With DFT-PBEsol, we obtain for Zn₇S₄Te₃ in R3m, #160 a bulk modulus B0 of 62 GPa. Calculations on HfNi₆Al in P6̄m2, #187 with DFT-r2SCAN yield a V/N of 12 Å³ per atom. In the lab, Pt3Si (I4/mcm) shows a = 5.46, c = 7.86 Å (U3Si type). In the lab, Pt3Si (α, low-temperature, GePt3 type, C2/m) shows a density of 17.56 g/cm³. With DFT-r2SCAN, we obtain for Pt₃Si in I4/mcm, #140 a ρ_calc of 17.29 g/cm^3, a nearest-neighbor distance averaged over all atoms of 2.493 Å, a unit-cell parameter a of 5.490 Å, a c-axis lattice parameter of 7.818 Å and a mean distance between the silicon site and the 12 closest atoms of 2.769 Å. Calculations on ordered Ba₀.₅Ca₀.₅AuBi in P3̄m1, #164 with DFT-HSE06 yield a c44 of 20.59 GPa, a ν_VRH of 0.264, a longitudinal sound velocity vl (polycrystalline) of 2.898 km s⁻¹, a transverse sound velocity vt of the polycrystalline aggregate of 1.641 km s⁻¹ and a Debye temperature derived from elastic moduli of 175.3 K. Calculations on ZrCo₂P₂ in P3̄m1, #164 with vdW-DF3-opt2 yield an electronic DOS in a window of about ±0.2 eV centered on the Fermi energy of 0.843 states/eV per atom. With MS-B86bl, we obtain for h-TiAl₂ (biaxial ε∥ = -1%, (100) plane) an electronic DOS in a window of about ±0.2 eV centered on the Fermi energy of 0.429 states/eV per atom, a total energy per atom referenced to zero strain of 2.441 meV/atom and a mean in-plane stress (negative in compression) of -2.398 GPa. Calculations on K6PbGeSe6 in Cm with DFT-PBEsol yield an arithmetic mean of the Voigt and Reuss shear moduli of 8.81 GPa, an isotropic Young's modulus in the Voigt–Reuss–Hill (VRH) scheme of 22.51 GPa, an ω_max(Γ) of the simulation cell of 288.4 cm-1, an alloy formation enthalpy from the C2/m parent compounds K₃GeSe₃ and K₃PbSe₃ of -2.782 meV/atom, a ν_VRH of 0.278 and a longitudinal sound velocity vl (polycrystalline) of 2.820 km s⁻¹. Calculations on CrCu₃ in Fm3̄m, #225 with MACE-MPA-0 (machine-learned potential) (remark: not the ground state) yield a c11 of 130.5 GPa, a c12 of 130.6 GPa and a c44 of 96.76 GPa. With DFT-PBEsol, we obtain for Zn₃TeO₂ in Cmc2₁, #36 (remark: doubtful) an orientationally averaged electronic relative permittivity εr,∞ of 8.028, a κl,avg (300 K) of 4.361 W m⁻¹ K⁻¹, a directionally averaged lattice thermal conductivity at room temperature without isotope scattering of 4.450 W m⁻¹ K⁻¹ and a zero-frequency electronic refractive index (directional average) of 2.833. With vdW-DF2, we obtain for Rb2LiIrI2Br4 in C2/m (remark: doubtful) an average electron effective mass of 1.23 mₑ. Calculations on Ga₂S₂Te in I4₁md, #109 (-1.5% axial strain in the [100] direction) with DFT-PBEsol (remark: without LO-TO splitting) yield an ω_max(Γ) of 378 cm-1. Calculations on YTi₅Al₄ in P4/mmm, #123 (lattice parameters set to YSc₅Al₄ values) with DFT-PBEsol yield a total magnetic moment per atom of 0.3 μ_B/atom. With DFT-PBEsol, we obtain for AgCuZnPbTe4 in I-4 (remark: without LO-TO splitting) an ω_max(Γ) of 187 cm-1. Calculations on MgHfNi₂ in Fm3̄m, #225 with DFT-HSE06 (remark: without LO-TO splitting) yield an ω_max(Γ) of 296 cm-1. Calculations on ZrNi2B2 in I4/mmm with DFT-r2SCAN yield a V/N of 10 Å³ per atom. With DFT-r2SCAN, we obtain for K2ZnCdSTe2 in Cm an orientationally averaged electronic relative permittivity εr,∞ of 5.227 and a zero-frequency electronic refractive index (directional average) of 2.286. Measurements on unstrained NiMn (Pm-3m) find a volume of 13.23 Å³/atom (diffraction). With MEAM (force field), we obtain for CsCl-type NiMn (+1.6% axial strain in the [110] direction) a V/N of 12 Å³ per atom. Calculations on MgScTiCSn in Pmmm (+2.25% uniaxial strain along [010]) with r2SCAN+rVV10 yield an electronic DOS in a window of about ±0.2 eV centered on the Fermi energy of 0.555 states/eV per atom, a total energy per atom referenced to zero strain of 4.718 meV/atom and a longitudinal stress in uniaxial tension (+) or compression (−) of 3.849 GPa. With DFT-PBEsol, we obtain for Nb2CoSi2 in Immm an intrinsic resistivity at 300 K of 30 μΩ-cm. With SCAN+rVV10, we obtain for LuCoC₂ in Amm2, #38 (shear strain of +0.75% between the [001] and [010] directions) an electronic DOS in a window of about ±0.2 eV centered on the Fermi energy of 0.348 states/eV per atom, a total energy per atom referenced to zero strain of 0.291 meV/atom and a shearing stress of 1.122 GPa. Measurements on unstrained KTaO3 (Pm-3m) find an electronic permittivity of 4.592 and a refractive index of 2.2256 (single crystal, at 633 nm, refractive index at 1539 nm). With DFT-PBEsol, we obtain for cubic KTaO₃ (shear strain of +1.2% between the [001] and [110] directions) an orientationally averaged electronic relative permittivity εr,∞ of 5.458 and a zero-frequency electronic refractive index (directional average) of 2.336. With DFT (LDA), we obtain for SrCu2 in Fd-3m a wavenumber of the lowest-lying optical phonon at the Brillouin zone centre (negative if imaginary) of -79.63 cm-1. Calculations on ScNi₂Si₂ in I4/mmm, #139 with DFT-HSE06 yield a wavenumber of the lowest-lying optical phonon at the Brillouin zone centre (negative if imaginary) of 165.0 cm-1. Measurements on ScKF4 (C2/m) find a volume of 16.71 Å³/atom (293 K, diffraction). Calculations on ScKF₄ in P4/mmm, #123 with DFT-r2SCAN yield a V/N of 13 Å³ per atom. Calculations on Ti₄AlSiC₂ in P6̄m2, #187 with DFT-HSE06 (remark: doubtful: it includes the strain energy of another functional's geometry) yield a formation energy from the elements of -0.9 eV atom⁻¹. With DFT-PBEsol, we obtain for Cs₃F₂I in P3̄m1, #164 a static dielectric constant ε0 of 9. Calculations on TaAu in Pmmn, #59 with DFT-r2SCAN yield a bulk modulus B0 of 209 GPa. Calculations on PbGe2Te3 in Cm (-2% biaxial strain in the (001) plane) with DD-r2SCANH yield a computed minimum direct band gap of 1.123 eV. With TPSS, we obtain for ZnZrNi₂ in P4/mmm, #123 (lattice parameters set to MgZrNi₂ values) a computed Eg of 0.0 eV. Calculations on Zn6HfO8 in Fm-3m with DFT-PBEsol yield a bulk modulus B0 of 152 GPa. With rVV10, we obtain for Cu₂TeI₅Br in P1, #1 a bulk modulus B0 of 19 GPa. With DFT-PBEsol, we obtain for InAl5As3P3 in P3m1 (-1% biaxial strain in the (0001) plane) a V/N of 22 Å³ per atom.